First-principles data

We ran PBEsol on ordered Ge0.25Si0.75 (#115) and found that its Debye characteristic temperature from elastic data is 520.3 K.

When MgBe (#51) is calculated with PBE (remark: doubtful: the cell and its end members may not have kept one structure), the mixing energy relative to Be and Mg in the P63/mmc structure is 339.2 meV/atom.

When zinc-blende ZnO (at 9 GPa) is calculated with rigid-ion Morse (force field), the V/N is 11.1 Å³ per atom. Experiment gives ZnO (P63mc) at ambient pressure a volume of 11.80 Å³/atom (diffraction).

We ran r²SCAN on TaW2Mo (#216) and found that its heat of formation is -0.11 eV/atom.

When alpha-Li2O is calculated with PBE, the theoretical lowest direct band-gap energy E_dir is 5.215 eV.

We ran PBE+D3 on GeSiC2 (P-6m2) and found that its V/N is 15.6 Å³ per atom.

When delafossite CuAlO2 (#166) (+0.75% strain applied along the [11-20] axis) is calculated with PBEsol, the electron effective mass m* is 0.68 m_0.

We ran PBEsol on InAl2PAs2 (P3m1) (-1.5% uniaxial strain along [1-100]) (remark: without LO-TO splitting) and found that its highest Γ-point phonon frequency is 415 cm-1.

We ran PBE on RhS2 (P42/mnm) and found that its electronic density of states near the Fermi level (within about 0.2 eV) is 1.198 states/eV per atom.

We ran PBEsol on Hf3SnO8 (#71) and found that its mh* (harmonic average over directions) is 1.830 m_0, its modulus of rigidity (Hill average) is 100.9 GPa, its polycrystalline Young's modulus (Hill) is 262.3 GPa, its largest normal-mode wavenumber at the simulation cell's Brillouin-zone center is 785.0 cm-1, its SnO2–HfO2 mixing energy (P42/mnm endmembers as reference) is 16.10 meV/atom and its polycrystalline Poisson's ratio ν (Hill average) is 0.300.

We ran PBEsol on ZnTe (#160) and found that its modulus of rigidity (Hill average) is 24.43 GPa, its polycrystalline Young's modulus (Hill) is 63.18 GPa, its energy difference ΔE with respect to the wurtzite phase is -4.70 meV/atom, its polycrystalline Poisson's ratio ν (Hill average) is 0.293, its speed of sound (longitudinal, polycrystalline) is 3.816 km s⁻¹ and its transverse elastic wave velocity in the polycrystal is 2.064 km s⁻¹. Experimentally, ZnTe (F-43m) has a shear modulus of 23.5 GPa, a Young's modulus of 61.3 GPa (bulk sample, nanoindentation), a Poisson's ratio of 0.3 (isotropic average of measured elastic constants) and a longitudinal speed of sound of 3.8 km/s (298 K).

When ScGaAl2N4 (P-42m) is calculated with HSE06, the theoretical lowest direct band-gap energy E_dir is 4.747 eV.

When TiCoCu2 (P4mm) is calculated with LDA, the average electron speed at the Fermi level is 2.964 10⁵ m/s.

When TaWMo2 (Fm-3m) is calculated with PBEsol (remark: doubtful), the resistivity ρ at 300 K is 4.7 μΩ-cm.

When NiAs-type NiTe (#194) is calculated with LDA, the lowest ω_opt(Γ) (< 0 if imaginary) is 104.9 cm-1.

We ran PBEsol on zinc-blende BP (#216) (at 4 GPa) and found that its mh* (harmonic average over directions) is 0.277 m_0.

We ran r²SCAN on fluorite-type LaH2 (#225) (under biaxial strain of -1.5% in the (001) plane, other dimensions fixed) and found that its resistivity ρ at 300 K is 20.1 μΩ-cm. Measurements on unstrained LaH2 (Fm-3m) find a resistivity of 30 μΩ cm (295 K).

We ran PBEsol on ordered CsI0.25Br0.75 (#229) and found that its ρ is 4.606 g/cc, its ⟨dNN⟩ is 3.746 Å, its lattice parameter a is 8.652 Å, its average distance from Br to its 8 nearest neighbors is 3.746 Å and its average distance from I to its 8 nearest neighbors is 3.746 Å.

When Ta2PtAl5 (#123) is calculated with r²SCAN, the V/N is 15.8 Å³ per atom.

When SiGe (P-6m2) (-3.6% biaxial strain in the (10-10) plane, other dimensions held) is calculated with r²SCAN, the strain energy per atom is 42.07 meV/atom and the mean biaxial stress (tension positive) is -9.328 GPa.

We ran PET-MAD-S 1.6 (machine-learned potential) on GaBAs2 (#115) (-1.2% strain applied along the [110] axis) and found that its strain energy per atom is 1.113 meV/atom and its tension-positive uniaxial stress is -1.558 GPa.

We ran PET-OMAD-S (machine-learned potential) on zinc-blende BeS (F-43m) (-0.5% uniaxial strain along [110]) and found that its strain energy per atom is 0.195 meV/atom and its tension-positive uniaxial stress is -0.848 GPa.

When TiTaGe2 (#166) is calculated with WC, the electronic density of states near the Fermi level (within about 0.2 eV) is 0.593 states/eV per atom and the average electron speed at the Fermi level is 4.067 10⁵ m/s.

When In2NSb (#160) is calculated with BLYP (remark: doubtful), the average electron speed at the Fermi level is 4.680 10⁵ m/s.